First-principles data

| formula | space group | system | method | remark | result | lab value |
|---|---|---|---|---|---|---|
| silver tin tungsten oxide Ag2SnWO6 | R-3, rhombohedral | - | PET-OMat-S (machine-learned potential) | - | shear modulus (Hill average) 69.80 GPa; Young's modulus (Hill average) 183.1 GPa; Poisson's ratio (Hill average) 0.312; longitudinal speed of sound in a polycrystal 5.588 km/s; transverse speed of sound in a polycrystal 2.924 km/s; elastic Debye temperature 419.6 K | - |
| ordered Li0.5Na0.5TaO3 | R3, rhombohedral | - | SevenNet-l3i5 (machine-learned potential) | - | shear modulus (Hill average) 65.08 GPa; Young's modulus (Hill average) 161.5 GPa; elastic constant C11 194.2 GPa; elastic constant C12 45.70 GPa; elastic constant C13 63.30 GPa; elastic constant C33 203.9 GPa | - |
| wurtzite Si0.5Ge0.5 | P63mc, hexagonal | - | PBE | - | shear modulus (Hill average) 55.94 GPa; Young's modulus (Hill average) 133.9 GPa; Poisson's ratio (Hill average) 0.197; Vickers hardness (empirical estimate) 8.447 GPa; longitudinal speed of sound in a polycrystal 6.257 km/s | - |
| tantalum niobium vanadium nitride Ta2Nb5VN8 | P3m1, trigonal | - | PET-MAD-S 1.6 (machine-learned potential) | - | shear modulus (Hill average) 39.75 GPa; Young's modulus (Hill average) 112.6 GPa; elastic constant C11 254.8 GPa; elastic constant C12 184.1 GPa; elastic constant C13 196.9 GPa; elastic constant C33 442.8 GPa | - |
| Co3PO4F3 | R3 | - | MACE-MPA-0 (machine-learned potential) | doubtful: it relaxed to a cell whose proportions differ from the given one's by over 8% | shear modulus (Hill average) 15.10 GPa; Young's modulus (Hill average) 37.03 GPa; elastic constant C11 37.06 GPa; elastic constant C12 8.42 GPa; elastic constant C13 19.05 GPa; elastic constant C33 39.69 GPa | - |
| Al-Ni-Cu compound AlNi2Cu2 | R-3m, rhombohedral | - | EAM (force field) | doubtful: it relaxed to a cell whose proportions differ from the given one's by over 8% | shear modulus (Hill average) 39.41 GPa; Young's modulus (Hill average) 103.5 GPa; elastic constant C11 163.1 GPa; elastic constant C12 67.30 GPa; elastic constant C13 48.92 GPa; elastic constant C33 173.3 GPa | - |
| zinc-blende InP | F-43m, cubic | - | TPSS | - | shear modulus (Hill average) 30.75 GPa; Young's modulus (Hill average) 78.81 GPa; elastic constant C11 86.58 GPa; elastic constant C12 46.80 GPa; elastic constant C44 41.19 GPa | shear modulus 34.3 GPa (isotropic average of measured elastic constants), Young's modulus 86 GPa, C11 102.2 GPa (zinc-blende, single crystal, 298 K, average of three measurements, ultrasound velocity), C12 57.6 GPa (single crystal, 298 K), C44 46 GPa (single crystal, 298 K) |
| TaNbN2 | Pmma | - | PET-OMat-S (machine-learned potential) | - | shear modulus (Hill average) 177.6 GPa; Young's modulus (Hill average) 453.2 GPa; Poisson's ratio (Hill average) 0.276; longitudinal speed of sound in a polycrystal 7.047 km/s; transverse speed of sound in a polycrystal 3.918 km/s; elastic Debye temperature 587.1 K | - |
| ordered Sn0.5Si0.5Se2 | I-4, tetragonal | - | MACE-MPA-0 (machine-learned potential) | - | shear modulus (Hill average) 9.53 GPa; Young's modulus (Hill average) 23.59 GPa; elastic constant C11 27.73 GPa; elastic constant C12 0.72 GPa; elastic constant C13 14.24 GPa; elastic constant C33 27.70 GPa | - |
| Ca2ScVO6 | P21/c | - | CHGNet 0.3.0 (machine-learned potential) | - | shear modulus (Hill average) 58.03 GPa; Young's modulus (Hill average) 152.6 GPa; Poisson's ratio (Hill average) 0.315; longitudinal speed of sound in a polycrystal 7.534 km/s; transverse speed of sound in a polycrystal 3.913 km/s; elastic Debye temperature 570.8 K | - |
| ordered In0.5Ga0.5As | Amm2, orthorhombic | - | r2SCAN+rVV10 | - | shear modulus (Hill average) 36.26 GPa; Young's modulus (Hill average) 91.97 GPa; Poisson's ratio (Hill average) 0.268; Vickers hardness (empirical estimate) 5.476 GPa; longitudinal speed of sound in a polycrystal 4.557 km/s | - |
| ordered ScGa0.5Al0.5O3 | R3, rhombohedral | on the lattice of In2GaAlO6 | SevenNet-0+D3(BJ) (machine-learned potential) | - | shear modulus (Hill average) 78.23 GPa; Young's modulus (Hill average) 201.5 GPa; elastic constant C11 289.9 GPa; elastic constant C12 121.9 GPa; elastic constant C13 90.87 GPa; elastic constant C33 247.1 GPa | - |
| CdZn5STe5 | P3m1 | - | PBEsol | - | shear modulus (Hill average) 21.06 GPa; Young's modulus (Hill average) 55.44 GPa; elastic constant C11 77.83 GPa; elastic constant C12 37.46 GPa; elastic constant C13 30.56 GPa | - |
| AlB2-type ScB2 | P6/mmm | - | PET-OMAD-S (machine-learned potential) | - | shear modulus (Hill average) 181.2 GPa; Young's modulus (Hill average) 405.8 GPa; elastic constant C11 472.1 GPa; elastic constant C12 53.68 GPa; elastic constant C13 60.22 GPa; elastic constant C33 328.7 GPa | Young's modulus 480 GPa (experiment quoted from Levchenko et al.) |
| Ni2GeSi | Pmn21 | - | SevenNet-l3i5 (machine-learned potential) | - | shear modulus (Hill average) 45.72 GPa; Young's modulus (Hill average) 125.1 GPa; Poisson's ratio (Hill average) 0.368; longitudinal speed of sound in a polycrystal 5.577 km/s; transverse speed of sound in a polycrystal 2.549 km/s; elastic Debye temperature 365.0 K | - |
| magnesium cadmium zinc oxide MgCdZnO3 | P3m1, trigonal | - | MACE-MPA-0+D3(BJ) (machine-learned potential) | - | shear modulus (Hill average) 29.33 GPa; Young's modulus (Hill average) 80.85 GPa; elastic constant C11 158.5 GPa; elastic constant C12 80.50 GPa; elastic constant C13 80.08 GPa; elastic constant C33 206.5 GPa | - |
| Ba1 In2 P1 Sb1 | P63mc, hexagonal | - | PBE | - | shear modulus (Hill average) 22.96 GPa; Young's modulus (Hill average) 57.11 GPa; elastic constant C11 66.42 GPa; elastic constant C12 21.49 GPa; elastic constant C13 22.37 GPa | - |
| r-BN | R3m | - | GFN1-xTB (tight binding) | - | shear modulus (Hill average) 78.86 GPa; Young's modulus (Hill average) 195.7 GPa; elastic constant C11 838.7 GPa; elastic constant C12 238.8 GPa; elastic constant C13 1.21 GPa; elastic constant C33 10.47 GPa | BN (cubic (c-BN), F-43m): shear modulus 405 GPa; BN (phase not stated): Young's modulus 83 GPa (ceramic, hot-pressed, 5% porosity) |
| Ge1 S1 Se1 | P3m1, trigonal | - | PBE+D3(BJ) | - | shear modulus (Hill average) 22.92 GPa; Young's modulus (Hill average) 57.56 GPa; elastic constant C11 126.9 GPa; elastic constant C12 48.30 GPa; elastic constant C13 14.12 GPa; elastic constant C33 33.76 GPa | - |
| SnS2O6 | Pa-3 | - | SevenNet-l3i5 (machine-learned potential) | - | shear modulus (Hill average) 23.30 GPa; Young's modulus (Hill average) 59.19 GPa; elastic constant C11 59.93 GPa; elastic constant C12 34.46 GPa; elastic constant C44 34.88 GPa; Poisson's ratio (Hill average) 0.270 | - |
| BaB6 | Pm-3m | - | AM05 | - | shear modulus (Hill average) 133.4 GPa; Young's modulus (Hill average) 308.4 GPa; elastic constant C11 396.4 GPa; elastic constant C12 25.83 GPa; elastic constant C44 106.9 GPa; Poisson's ratio (Hill average) 0.156 | Young's modulus 385 GPa (298 K) |
| Ni-Cu-Al compound NiCuAl | P3m1, trigonal | - | SevenNet-0 (machine-learned potential) | - | shear modulus (Hill average) 38.47 GPa; Young's modulus (Hill average) 104.9 GPa; elastic constant C11 155.5 GPa; elastic constant C12 111.2 GPa; elastic constant C13 98.84 GPa; elastic constant C33 233.2 GPa | - |
| tantalum ruthenium carbide Ta3RuC2 | P63/mmc, hexagonal | - | MACE-MPA-0 (machine-learned potential) | - | shear modulus (Hill average) 124.5 GPa; Young's modulus (Hill average) 320.8 GPa; elastic constant C11 435.7 GPa; elastic constant C12 169.2 GPa; elastic constant C13 171.4 GPa; elastic constant C33 385.7 GPa | - |
| Sn2Ge3Si3 | P3m1 | - | PBEsol | doubtful | shear modulus (Hill average) 25.89 GPa; Young's modulus (Hill average) 68.86 GPa; elastic constant C11 100.2 GPa; elastic constant C12 68.54 GPa; elastic constant C13 30.58 GPa; elastic constant C33 147.7 GPa | - |